Calculated properties

Formula & Space group & Case & Method & Remark & Result & experiment \\
\hline
TiRu$_{3}$Al$_{6}$ & Amm2, orthorhombic & +1% isotropic strain within the (010) plane & PET-MAD-S 1.6 (machine-learned potential) & - & E$_{strained}$ − E$_{unstrained}$ 2.760 meV/atom; mean in-plane stress σ$_{∥}$ (positive = tensile) 3.050 GPa & - \\
Zn$_{5}$SSe$_{2}$Te$_{2}$ & R3m, rhombohedral & under uniaxial strain of +1.2% in the [11$\bar{2}$0] direction & PBE+D3(BJ) & - & hole eff. mass (directional harmonic avg.) 0.181 m_0 & - \\
SrCaTiSnO$_{6}$ & I$\bar{4}$, tetragonal & - & SevenNet-0 (machine-learned potential) & - & heat of formation -2.70 eV/atom & - \\
Y$_{3}$TlZnP$_{4}$ & P$\bar{4}$3m, cubic & -0.8% isotropic strain within the (001) plane & PBE & - & computed smallest valence-to-conduction band gap at the same k-point 1.787 eV & - \\
Pt$_{6}$Au$_{5}$Zn & P$\bar{6}$m2, hexagonal & +1.6% isotropic strain within the (10$\bar{1}$0) plane & PBEsol & - & near-Fermi-level density of states (DOS, window half-width ≈ 0.4 eV) 0.538 states/eV per atom; E$_{strained}$ − E$_{unstrained}$ 7.774 meV/atom; mean in-plane stress σ$_{∥}$ (positive = tensile) 4.881 GPa & - \\
NbW$_{2}$S$_{6}$ & - & sheet, uniaxial ε = -2.4% along the shortest lattice translation & PBEsol & - & near-Fermi-level density of states (DOS, window half-width ≈ 0.2 eV) 0.420 states/eV per atom & - \\
Fe$_{2}$MnAsO$_{6}$ & R3, rhombohedral & - & r2SCAN & - & maximum local spin moment 4.490 Bohr magnetons & - \\
Co & Fm-3m & - & LDA & - & V/N 10.1 Å3/atom & volume 11.13 Å³/atom (diffraction) \\
In$_{5}$AlAs$_{6}$ & P3m1, trigonal & (0001) biaxial strain, ε$_{∥}$ = -2.25%, ε$_{⊥}$ = 0 & LDA & - & mean in-plane stress σ$_{∥}$ (positive = tensile) -3.681 GPa & - \\
BaSc$_{2}$ZrO$_{6}$ & P2$_{1}$/c, monoclinic & - & MACE-MPA-0 (machine-learned potential) & - & bulk modulus 98 GPa & - \\
NiCuAl2 & P4/mmm & +3% biaxial strain in the (001) plane & MS2 & - & near-Fermi-level density of states (DOS, window half-width ≈ 0.2 eV) 0.261 states/eV per atom; average electron speed at the Fermi level 8.851 10⁵ m/s & - \\
HfNb$_{2}$C$_{2}$Si & P3m1, trigonal & - & MACE-MPA-0 (machine-learned potential) & - & V/N 13.7 Å3/atom & - \\
BaSrNb$_{2}$O$_{6}$ & P4/mmm, tetragonal & -2.25% isotropic strain within the (001) plane & BLYP & - & electronic DOS g(E$_{F}$) 0.261 states/eV per atom & - \\
TiWO$_{5}$ & Pmm2, orthorhombic & under uniaxial strain of +1.6% in the [010] direction & r2SCAN & - & E$_{strained}$ − E$_{unstrained}$ 2.187 meV/atom; tension-positive uniaxial stress 3.588 GPa & - \\
MoN$_{2}$ & P6$_{3}$/mmc, hexagonal & - & PBEsol & - & computed smallest valence-to-conduction band gap at the same k-point 1.305 eV & - \\
L10 CuNi & - & under uniaxial strain of +2% in the [100] direction & MEAM (force field) & without LO-TO splitting & ω$_{max}$(Γ) 275 cm^-1 & - \\